{"compound": "intermetallic LaAu", "space_group": "Cmcm, No. 63", "method": "r²SCAN", "longest Au bond length in the first coordination shell [angstrom]": 3.246}
{"compound": "Li3SI", "space_group": "R3, No. 146", "method": "PET-MAD-S 1.6 (machine-learned potential)", "E_form [eV/atom]": -1.45}
{"compound": "Cd3ZnTe4", "space_group": "Cmmm", "method": "LAK", "average DOS within approximately ±0.2 eV of the Fermi level [states/eV per atom]": 0.143}
{"compound": "Pb2ZrTiO6", "space_group": "R3m", "method": "r²SCAN", "remark": "doubtful: the cell is unstable against strain in DFT", "bulk elastic modulus [GPa]": 130, "lab value": "PbZr0.5Ti0.5O3 (alloy): bulk modulus = 76 GPa (ceramic, sample possibly porous)"}
{"compound": "YNb", "space_group": "P-6m2", "method": "PBE", "remark": "without LO-TO splitting", "highest Γ-point phonon frequency [1/cm]": 143}
{"compound": "ruthenium aluminide (RuAl)", "space_group": "R-3m, No. 166", "method": "MACE-MPA-0 (machine-learned potential)", "volume [Å³ per atom]": 13.9, "lab value": "RuAl (Pm-3m): volume = 13.39 Å³/atom (diffraction)"}
{"compound": "intermetallic FePt2Ni5", "space_group": "P4/mmm, No. 123", "system": "(001) in-plane biaxial strain of +0.75%", "method": "EAM (force field)", "volume [Å³ per atom]": 11.6}
{"compound": "Zn2CdMgSi2O8", "space_group": "C2, No. 5", "system": "(010) in-plane biaxial strain of -0.5%", "method": "WC", "CBM effective mass [mₑ]": 0.34}
{"compound": "NiO", "space_group": "P4/nmm", "method": "LDA", "average DOS within approximately ±0.4 eV of the Fermi level [states/eV per atom]": 0.857}
{"compound": "NbBiS2Se2", "system": "2D sheet, +4.5% in-plane biaxial strain", "method": "PBE", "calculated direct band gap [eV]": 0.954}
{"compound": "gallium aluminum indium nitride Ga3AlIn2N6", "space_group": "P31m, No. 157", "system": "uniaxial strain ε = -3% along [1-100]", "method": "PBEsol", "volume [Å³ per atom]": 12.3}
{"compound": "NiV2P2O10", "space_group": "P21/c", "method": "r²SCAN", "maximum local spin moment [μ_B]": 1.680}
{"compound": "lanthanum scandium nitride LaSc2N3", "space_group": "P-3m1, No. 164", "method": "HSE06", "remark": "doubtful: the step to a band edge, which was taken from another method's bands, may not hold here", "calculated energy band gap [eV]": 0.47}
{"compound": "indium monoselenide (InSe)", "system": "2D sheet", "method": "LDA", "EA [eV]": 3.95}
{"compound": "Ag2TlAsO4", "space_group": "I-42m, No. 121", "method": "SevenNet-l3i5 (machine-learned potential)", "lowest zone-center optical phonon frequency (negative if imaginary) [1/cm]": -26.42}
{"compound": "SnPb3Ge4", "space_group": "Pmm2", "method": "PBEsol", "average DOS within approximately ±0.2 eV of the Fermi level [states/eV per atom]": 0.138}
{"compound": "AlB3N3P", "space_group": "Cm, No. 8", "system": "(001) in-plane biaxial strain of +3%", "method": "GFN1-xTB (tight binding)", "remark": "doubtful", "hole eff. mass (directional harmonic avg.) [mₑ]": 0.502}
{"compound": "Ti2SSe3", "space_group": "P3m1, No. 156", "method": "rev-vdW-DF2", "lowest zone-center optical phonon frequency (negative if imaginary) [1/cm]": 33.23}
{"compound": "NaMnF4", "space_group": "P21/c", "system": "spins alternating (001) planes", "method": "PBE", "unit-cell edge length a [angstrom]": 5.849, "b lattice parameter [angstrom]": 4.981, "lattice constant c [angstrom]": 5.943, "mass density [g/cm3]": 3.118, "avg. NN distance rNN [angstrom]": 1.937, "lab value": "NaMnF4 (P21/c): a = 5.736, b = 4.892, c = 5.748 Å (single crystal, single-crystal X-ray diffraction, on the paper's own axes)"}
{"compound": "Ti4CoAlN2", "space_group": "P-6m2", "system": "at 3 GPa", "method": "LDA", "average DOS within approximately ±0.2 eV of the Fermi level [states/eV per atom]": 0.726}
{"compound": "magnesium cadmium zinc selenide MgCd2ZnSe4", "space_group": "Amm2, No. 38", "system": "uniaxial strain ε = -2.4% along [100]", "method": "PBEsol", "lowest zone-center optical phonon frequency (negative if imaginary) [1/cm]": 32.84}
{"compound": "BiSbS3", "space_group": "R3m", "system": "+3% uniaxial strain along [1-100], other dimensions held", "method": "PBE+D3(BJ)", "avg. NN distance rNN [angstrom]": 2.738, "shortest S–neighbor distance in the first coordination shell [angstrom]": 2.667, "longest S bond length in the first coordination shell [angstrom]": 2.986}
{"compound": "B1 indium(III) nitride", "system": "starting from the Cmcm structure", "method": "LDA", "E_form [eV/atom]": -0.20, "lab value": "InN (P63mc): formation enthalpy = -4.8 kcal/mol, or -0.104 eV/atom (298 K)"}
{"compound": "intermetallic AuSn2", "space_group": "Fm-3m, No. 225", "method": "PET-MAD-S 1.6 (machine-learned potential)", "volume [Å³ per atom]": 25.5, "lab value": "AuSn2 (Pbca): volume = 23.88 Å³/atom (diffraction)"}